Computed values

HSE03 gives the (110) surface of chalcopyrite CuInS2 [I-42d] (9.7 Å film) a computed band gap of 1.50 eV. When bulk CuInS2 (I-42d) is measured, the band gap is 1.5 eV (optical absorption and thermoreflectance).
GLLB-SC gives a two-dimensional (2D) nanosheet of GeO3Ti [R-3, #148] (number of layers: 2) a computed band gap of 2.49 eV.
optB86b-vdW gives YCBr [C2/m] a computed band gap of 0.00 eV. In experiments on it, the band gap is 0 eV (a metal, no gap).
HSE06@PBE predicts that Bi3S3SbTe3 [Pm, #6] has a computed band gap of 0.47 eV.
HSE06 predicts that CdHgSTe [P3m1, #156] has a computed band gap of 0.28 eV.
PBE+D3 gives a two-dimensional (2D) nanosheet of CdGeI6 [P312, #149] (number of layers: 4) a computed band gap of 0.00 eV.
r2SCAN gives Al2AsP [R3m, #160] a computed band gap of 1.72 eV.
PBE gives a two-dimensional (2D) nanosheet of 1T-germanium(II) iodide (number of layers: 2) a computed band gap of 2.06 eV. In the lab, bulk GeI2 (P-3m1) shows a band gap of 2.59 eV (optical measurement).
HSE06@PBE predicts that ZrS2 [P63mc] has a computed band gap of 1.77 eV. In the lab, ZrS2 (phase not stated) shows a band gap of 1.7 eV (bulk).
PBE+D3 gives AlAs2Ga [P3m1, #156] a computed band gap of 0.88 eV.
PBE gives Hf2O8SnZr [Pm, #6] a computed band gap of 2.61 eV.
PBE gives the (100) face of tetragonal zirconium oxide (3.6 Å thick film) a computed band gap of 3.60 eV. Experiment gives bulk ZrO2 (tetragonal, P42/nmc) a band gap of 5.8 eV.
PBE+D3(BJ) predicts that Nb4S3Se2Te3 [Pm] has a computed band gap of 0.00 eV.
LDA gives L12 Ni3Pd a computed band gap of 0.00 eV.
HSE06 gives Ge3S3Se2Sn2 [Cm, #8] a computed band gap of 0.66 eV.
r²SCAN+rVV10 gives the (010) face of Al2AsGa2P3 [Cm, #8] (9.8 Å thick film) a computed band gap of 1.24 eV.
HSEsol gives the (001) face of rock-salt lead sulphide (12.0 Å thick film) a computed band gap of 1.81 eV. Experimentally, bulk PbS (galena, Fm-3m) has a band gap of 0.4 eV.
LDA predicts that a sheet of WMoS2Te2 [Cm] (2 layers) has a computed band gap of 1.07 eV.
PBE0 gives CdO7P2Zn [C2, #5] a computed band gap of 5.83 eV.
PBE+D3(BJ) gives SnSSe [C2/m] a computed band gap of 0.70 eV. In the lab, SnSSe (alloy, P-3m1) shows a band gap of 1.59 eV (nanostructure, diffuse reflectance).
PBE+D3 predicts that Cd2MgO5Zn2 [Cm, #8] has a computed band gap of 0.48 eV.
HSE06 predicts that GaO3Sc [R-3, #148] has a computed band gap of 6.28 eV.
HSE06@PBE predicts that arsenic(III) selenide [C2/m, #12] has a computed band gap of 0.94 eV. Experimentally, As2Se3 (amorphous) has an optical gap of 1.76 eV (Tauc plot).
HSE06@PBE predicts that the (010) face of Ge3S2Sn2Te3 [Cm, #8] (6.2 Å thick film) has a computed band gap of 0.59 eV.